Sn2HfTiO6 (Amm2) was studied in revPBE, where its electron effective mass equals 1.00 m_e. Within PET-MAD-S 1.6 (machine-learned potential), MgAg2 (Immm) is found to have a volume of 18 Å³/atom. Within GGA-PBEsol, Nb4Al3C6 (#194) is found to have a volume of 11 Å³/atom. wurtzite gallium(III) arsenide (#186) was studied in GW (G₀W₀@PBEsol), where its calculated band gap equals 1.2 eV. Experimentally, GaAs (cubic, F-43m) has a band gap of 1.35 eV. strontium iodide (#62) (-0.75% strain applied along the [100] axis) was studied in GGA-PBE, where its volume equals 45 Å³/atom. Measurements on unstrained SrI2 (Pnma) find a volume of 42.38 Å³/atom (diffraction). Within r2SCAN+rVV10, BC8 silicon is found to have a volume of 18 Å³/atom. Experimentally, it has a volume of 18.26 Å³/atom (diffraction). ordered HgS0.5Te0.5 (#156) (-2% (0001) biaxial strain) was studied in Stillinger-Weber (force field), where its volume equals 28 Å³/atom. Within HSE06@PBE, Sr3Hf2ZrO9 (#123) (+3% biaxial strain parallel to (001), zero out-of-plane strain) is found to have a calculated smallest direct gap of 5.525 eV.